DFT results

| compound | space group | case | functional | remark | result | experimental value |
|---|---|---|---|---|---|---|
| NbRu | Cmmm, orthorhombic | - | PBEsol | - | volume 15.4 Å³ per atom | NbRu (P4/mmm): volume = 15.88 Å³/atom (diffraction) |
| BeSiAs2 | R3m, rhombohedral | - | PBEsol+D3(BJ) | - | calculated band gap 0.00 eV | - |
| Cs5RbBr6 | P2/m, monoclinic | lattice parameters set to Cs5RbI6 values | AM05 | - | calculated band gap 3.67 eV | - |
| Sn2GeSe6 | - | ultrathin sheet | HSE06 | - | calculated band gap 1.13 eV | - |
| MnZnSe2 | Cm | - | MACE-MPA-0 (machine-learned potential) | - | volume 24.9 Å³ per atom | - |
| ordered InGa0.5Al0.5O3 | P-6m2, hexagonal | - | SevenNet-l3i5 (machine-learned potential) | - | energy of formation -1.99 eV per atom | - |
| GeC3O8 | C2, monoclinic | +3% axial strain in the [100] direction | HSEsol | - | calculated band gap 6.42 eV | - |
| Li5AgCl6 | P-3m1 | - | PBE | doubtful: it includes the strain energy of another functional's geometry | energy of formation -1.61 eV per atom | - |
| D022 VAl3 | I4/mmm | +2.4% biaxial strain in the (001) plane | LDA | - | volume 14.6 Å³ per atom | - |
| AgAu2Sn | F-43m | - | PBE | - | density of states within about 0.2 eV of the Fermi level 0.274 states/eV per atom; mean Fermi velocity 9.413 10⁵ m/s | - |
| PtAgCu2 | P2 | - | PBEsol | - | density of states within about 0.2 eV of the Fermi level 0.380 states/eV per atom | - |
| NiMn2Se4 | Fd-3m, cubic | - | SevenNet-l3i5 (machine-learned potential) | - | volume 19.0 Å³ per atom | - |
| RuWMo2 | Fm-3m, cubic | - | PBE | - | density of states within about 0.2 eV of the Fermi level 1.337 states/eV per atom; mean Fermi velocity 3.575 10⁵ m/s; shear modulus (Hill average) 86.10 GPa; Young's modulus (Hill average) 233.8 GPa; elastic constant C11 362.2 GPa; elastic constant C12 229.5 GPa | - |
| ordered Sn0.5Ge0.5Se | Cm, monoclinic | - | HSE06 | doubtful: the step to a band edge, which was taken from another method's bands, may not hold here | calculated band gap 0.00 eV | - |
| hexagonal mercury monoxide | - | - | revPBE+D3(BJ) | - | energy relative to the Pnma structure 1.06 meV/atom | - |
| beta-Sn | I41/amd | -2.4% uniaxial strain along [110], other dimensions held | PBE | - | lowest optical phonon at the zone centre (negative if imaginary) 44.85 cm⁻¹ | - |
| Ni2Cu3Al | Pm, monoclinic | - | PBE | - | energy of formation -0.06 eV per atom | - |
| lithium aluminum tetrabromide (LiAlBr4) | P-4m2, tetragonal | - | PBE+D3(BJ) | without LO-TO splitting | top optical phonon 322 cm⁻¹ | - |
| TaNbSe5 | I4mm, tetragonal | - | revPBE | - | density of states within about 0.2 eV of the Fermi level 0.537 states/eV per atom | - |
| aluminum orthotantalate (AlTaO4) | C2/m, monoclinic | - | PBEsol | - | calculated smallest direct gap 4.397 eV | - |
| sodium orthoplumbate (Na4PbO4) | P-1, triclinic | lattice parameters set to Na4SnO4 values | PBE0@PBE | - | calculated band gap 3.58 eV | - |
| Ti2NbCo8Cu | Pmm2, orthorhombic | - | MS2 | - | calculated band gap 0.00 eV | - |
| YTaAg3Ga3 | P-4m2, tetragonal | (110)-plane biaxial strain: +1% | PBEsol | doubtful | density of states within about 0.2 eV of the Fermi level 0.544 states/eV per atom | - |
| beta-YPS | C2/m, monoclinic | +1.6% axial strain in the [001] direction | PBE | - | lattice constant a 6.889 Å; lattice constant b 9.005 Å; lattice constant c 4.858 Å; density 3.899 g/cm³; mean distance to the nearest neighbour 1.757 Å; shortest distance from O to its first shell of neighbours 1.642 Å | Y2Si2O7 (C2/m): a = 6.9, b = 8.98, c = 4.72 Å (on the paper's own axes); unstrained Y2Si2O7 (keiviite, monoclinic, thortveitite group, C2/m): density = 4.05 g/cm³ |